Computed values

Calculations on CoRh (P4/nmm) with LDA yield a mean Fermi velocity of 3.168 10⁵ m/s, a spin polarisation near the Fermi level of -4.28 %, a shear modulus (Hill average) of 152.9 GPa, a Young's modulus (Hill average) of 387.7 GPa, an elastic constant C11 of 510.4 GPa and an elastic constant C12 of 133.8 GPa.

With r2SCAN, we obtain for CsMg₂Be₂As₃ (Pmmm) a volume of 23.3 Å³/atom.

With optB88-vdW, we obtain for C₈H₆Te₂ (P2₁/c) (remark: doubtful) a hole mass (harmonic mean over directions) of 1.595 m_e.

Calculations on YSi₃ (Pm3̄m) with GAM yield a density of states within about 0.4 eV of the Fermi level of 0.357 states/eV per atom.

With HSE06, we obtain for MgHfCu4 (F-43m) a density of states within about 0.2 eV of the Fermi level of 0.246 states/eV per atom.

With r2SCAN, we obtain for Ni₄AgAl₃ (P4/mmm) a density of 7.179 g/cm³, a mean distance to the nearest neighbour of 2.484 Å, a lattice constant a of 3.956 Å, a lattice constant c of 6.261 Å and a mean distance from the Ag site to its 12 nearest neighbours of 2.670 Å.

With PBEsol, we obtain for Zr₃PdNiCuAl₃ (P6̄) (under biaxial strain of +0.75% in the (112̄0) plane) a computed band gap of 0.00 eV.

With PBEsol, we obtain for CoIr₂Ni₃Si₆ (P4mm) an energy of formation of -0.54 eV/atom.

Calculations on PdAu2InBi (P3m1) with PBEsol yield an energy of formation of 0.00 eV/atom.

With r2SCAN+D3(BJ), we obtain for rhombohedral Bi2Se3 (R-3m) (-1.5% uniaxial strain along [1-100]) an energy relative to the unstrained cell of 1.349 meV/atom and a uniaxial stress, positive in tension of -0.970 GPa.

With OFR2, we obtain for C₁₂H₁₈Cd₂Cl₄N₆S₂ (P1̄) (remark: doubtful) a hole mass (harmonic mean over directions) of 5.762 m_e.

Calculations on Co₄Ni (Immm) (under biaxial strain of +1% in the (100) plane) with PBEsol yield a net moment of 1.42 μB/atom.

With r2SCAN, we obtain for In₇NP₆ (I4̄m2) a volume of 24.0 Å³/atom.

Calculations on CsTlCd2Sb2 (P-3m1) with MACE-MPA-0 (machine-learned potential) yield a lowest optical phonon at the zone centre (negative if imaginary) of 36.02 cm⁻¹.

Calculations on LiGaSTe (Cc) with PBEsol (remark: without LO-TO splitting) yield a top optical phonon of 382 cm-1.

With HSEsol, we obtain for Sc2Rh4TlAl (P4/mmm) (remark: without LO-TO splitting) a top optical phonon of 345 cm-1.

With r2SCAN, we obtain for GeSe₂ (germanium diselenide) (I4̄2d) a volume of 28.2 Å³/atom.

With PBEsol, we obtain for ordered Ge₂.₅Si₂.₅C (Cm) a volume of 17.5 Å³/atom.

Calculations on C₄H₉NS₃ (P2₁2₁2₁) with r2SCAN+D4 yield a hole mass (harmonic mean over directions) of 1.754 m_e.

Calculations on CaH2 (Fm-3m) (started as Pa-3) with LDA yield a volume of 12.4 Å³/atom. When CaH2 (Pnma) is measured, the volume is 12.25 Å³/atom (150 K, diffraction).

With MS0, we obtain for CoPt (P3̄m1) (under biaxial strain of +1% in the (0001) plane) a density of states within about 0.2 eV of the Fermi level of 0.590 states/eV per atom, a mean Fermi velocity of 5.639 10⁵ m/s, a spin polarisation near the Fermi level of -37.15 % and a largest spin moment on one atom of 2.100 μB. As measured, unstrained CoPt (CuAuI type, P4/mmm) has an ordered moment of 1.6 μB (for Co, ordered).

Calculations on rutile tantalum dioxide (P4₂/mnm) (under biaxial strain of -2.4% in the (110) plane) with r2SCAN-L yield a density of states within about 0.2 eV of the Fermi level of 0.341 states/eV per atom, an energy relative to the unstrained cell of 31.28 meV/atom and a mean in-plane stress, positive in tension of -18.07 GPa.

Calculations on Sb₃InTe₆ (R3m) with r2SCAN+D3(BJ) yield a density of 6.404 g/cm³, a mean distance to the nearest neighbour of 3.003 Å, a lattice constant a of 4.279 Å, a lattice constant c of 61.12 Å and a mean distance from the Sb site to its 6 nearest neighbours of 3.079 Å.

Calculations on VZrCN (R3m) with PET-OMAD-S (machine-learned potential) yield an energy of formation of -1.10 eV/atom.

Calculations on IrTl₂SbO₈ (Cmmm) with MACE-MPA-0 (machine-learned potential) (remark: without LO-TO splitting) yield a top optical phonon of 628 cm-1.

Calculations on Nb8Sn3AuC4 (Imm2) with r2SCAN+SOC yield a density of states within about 0.4 eV of the Fermi level of 0.484 states/eV per atom.

Calculations on Pb₄HgO₅ (I4/m) with MS-PBEl (remark: doubtful) yield a hole mass (harmonic mean over directions) of 1.490 m_e.

With LDA, we obtain for MoRh (P4/mmm) a density of states within about 0.2 eV of the Fermi level of 0.529 states/eV per atom and a mean Fermi velocity of 7.169 10⁵ m/s.

With HSE06, we obtain for Hf₂MnPt₉ (P4/mmm) a volume of 15.7 Å³/atom.

With HSE06+D3, we obtain for La2SnBr2 (R-3m) (+1% biaxial strain in the (0001) plane) a volume of 36.7 Å³/atom.

Calculations on C₂H₅N₃O₃ (Cc) (P = 2 GPa) with rVV10 yield a mean electron mass of 2.25 m_e.

With BEEF-vdW, we obtain for Ca₃AsBrCl₂ (P4/mmm) a computed smallest direct gap of 1.861 eV.